First-principles data

Formula & Space group & Case & observed & Theory & Remark & Result \\
\hline
In$_{3}$SbTe$_{6}$Y$_{2}$ & Cm & - & - & mTASK & - & hole mass (harmonic mean over directions) 0.283 m_e \\
Al$_{2}$AsP & P$\bar{4}$m2 & - & - & DFT-r2SCAN & - & volume 22 Å³ per atom \\
Nb$_{2}$PdTe$_{6}$ & C2/m & - & - & rVV10 & without LO-TO splitting & highest zone-center phonon frequency 224 cm⁻¹ \\
AlPdY$_{4}$Zn$_{2}$ & R$\bar{3}$m & - & - & BEEF-vdW & doubtful: it includes the strain energy of another functional's geometry & formation energy -0.5 eV per atom \\
AgAl$_{3}$CuIr & P2/m & - & - & DFT-PBEsol & - & bulk modulus 123 GPa \\
CaC2-type C$_{2}$Y & - & +2% (001) biaxial strain & - & DFT-r2SCAN & without LO-TO splitting & highest zone-center phonon frequency 1685 cm⁻¹ \\
Al$_{3}$As$_{2}$N & I$\bar{4}$m2 & uniaxial [110] strain of +1.5% & - & AM05 & - & calculated smallest direct gap 0.312 eV \\
CsCl-type MgO & - & - & - & DFT-PBEsol & - & energy relative to the rocksalt structure 738.0 meV/atom \\
S$_{5}$SeTi$_{3}$ & Cm & - & - & HSE06+D3(BJ) & - & formation energy -1.5 eV per atom \\
AsCdGeP & R3m & - & - & DFT-PBEsol & - & formation energy 0.0 eV per atom \\
Al$_{2}$B$_{3}$N$_{5}$ & Imm2 & - & - & PET-OMat-S+D3(BJ) (machine-learned potential) & - & mean lattice thermal conductivity at 300 K 92.79 W/(m K); mean lattice thermal conductivity at 300 K with a single isotope of each element 95.98 W/(m K) \\
TeZn & - & [110]–[001] shear strain: +1.5% & unstrained TeZn (cubic, F-43m): band gap 2.25 eV (300 K) & DFT-r2SCAN & - & calculated band gap 1.7 eV \\
IrSiTa & F$\bar{4}$3m & - & - & BEEF-vdW & - & formation energy -0.7 eV per atom \\
IrLiS$_{2}$ & P$\bar{3}$m1 & - & - & DFT (LDA) & - & volume 15 Å³ per atom \\
C$_{2}$Sc$_{3}$ & R$\bar{3}$c & - & - & PET-OMAD-S (machine-learned potential) & - & formation energy -0.5 eV per atom \\
KNa$_{2}$RbSSe & Imm2 & - & - & DFT-HSE06 & - & calculated band gap 3.1 eV \\
Co3Ag2Cu3 & P3m1 & - & - & DFT-HSE06 & - & formation energy 0.1 eV per atom \\
Ca3Pd2Au & P4/mmm & - & - & MACE-MPA-0 (machine-learned potential) & - & formation energy -0.7 eV per atom \\
HfPtSe$_{6}$Sn & R3 & -1.2% (0001) biaxial strain & - & rVV10 & - & volume 25 Å³ per atom \\
WSe3 & Im-3 & -3% biaxial strain in the (001) plane, other dimensions held & - & GFN1-xTB (tight binding) & - & lowest optical phonon at the zone centre (negative if imaginary) 101.4 cm⁻¹ \\
Ba$_{3}$O$_{8}$V$_{2}$ & R$\bar{3}$m & (0001) biaxial strain, ε$_{∥}$ = -1.5%, ε$_{⊥}$ = 0 & unstrained Ba3O8V2 (R-3m): band gap 3.8 eV (powder, diffuse reflectance) & DFT-HSE06 & - & calculated smallest direct gap 5.695 eV; energy relative to the unstrained cell 3.687 meV/atom; mean in-plane stress, positive in tension -2.566 GPa \\
CaO & - & - & electronic permittivity 3.28 (square of refractive index), refractive index 1.804 (long-wavelength limit, n infinity) & PBEsol+D3(BJ) & - & mean electronic relative permittivity 3.887; long-wavelength refractive index (mean over directions) 1.972; birefringence (extraordinary less ordinary index) 0.000 \\
Sc2InAlN4 & R3m & - & - & rev-vdW-DF2 & - & mean electron effective mass 0.43 electron masses \\
Ti2CGe MAX phase & P63/mmc & +1.5% biaxial strain in the (10-10) plane, other dimensions held & - & DFT-r2SCAN & - & density of states within about 0.2 eV of the Fermi level 0.408 states/eV per atom; energy relative to the unstrained cell 7.474 meV/atom; mean in-plane stress, positive in tension 5.718 GPa \\